Task: estimate the r²SCAN result for SrLa2F8 in Cm (remark: without LO-TO splitting).
Answer: maximum zone-center phonon frequency (no LO-TO splitting) 419 cm-1

Q: What does r²SCAN give for takedaite (Ca₃(BO₃)₂) (remark: without LO-TO splitting)?
A: The maximum zone-center phonon frequency (no LO-TO splitting) is 1275 cm-1.

Q: What does r²SCAN give for Y5Ru2O12 in C2/m (remark: without LO-TO splitting)?
A: The maximum zone-center phonon frequency (no LO-TO splitting) is 733 cm-1.

Q: What does r²SCAN+rVV10 give for the barium tin antimonide Ba₂SnSb₂ in #36 (remark: without LO-TO splitting)?
A: The maximum zone-center phonon frequency (no LO-TO splitting) is 161 cm-1.

Task: estimate the r²SCAN+U result for Sr3Fe2O5Cl2 in I4/mmm (remark: without LO-TO splitting).
Answer: maximum zone-center phonon frequency (no LO-TO splitting) 769 cm-1

Q: What does r²SCAN+rVV10 give for Tl3PbBr5 in P212121 (remark: without LO-TO splitting)?
A: The maximum zone-center phonon frequency (no LO-TO splitting) is 136 cm-1.

Task: estimate the r²SCAN result for the strontium bismuth oxide SrBi₂O₄ in #80 (remark: without LO-TO splitting).
Answer: maximum zone-center phonon frequency (no LO-TO splitting) 526 cm-1

Q: What does r²SCAN+U+rVV10 give for Rb3W2Cl9 in P63/mmc (remark: without LO-TO splitting)?
A: The maximum zone-center phonon frequency (no LO-TO splitting) is 337 cm-1.

Task: estimate the r²SCAN result for α′-Ga₂S₃ in #9 (remark: without LO-TO splitting).
Answer: maximum zone-center phonon frequency (no LO-TO splitting) 401 cm-1
As measured, it has a highest zone-centre phonon of 411 cm⁻¹ (powder, infrared spectroscopy).

Task: estimate the r²SCAN result for Cu₃(AsF₆)F₆ in #229 (remark: has imaginary modes; without LO-TO splitting).
Answer: maximum zone-center phonon frequency (no LO-TO splitting) 697 cm-1

Q: What does r²SCAN give for the calcium indium oxide Ca₃In₂O₆ in #26 (remark: without LO-TO splitting)?
A: The maximum zone-center phonon frequency (no LO-TO splitting) is 619 cm-1.

Task: estimate the PBEsol+U result for the strontium bismuth iridium oxide Sr₂BiIrO₆ in #148 (remark: without LO-TO splitting).
Answer: maximum zone-center phonon frequency (no LO-TO splitting) 642 cm-1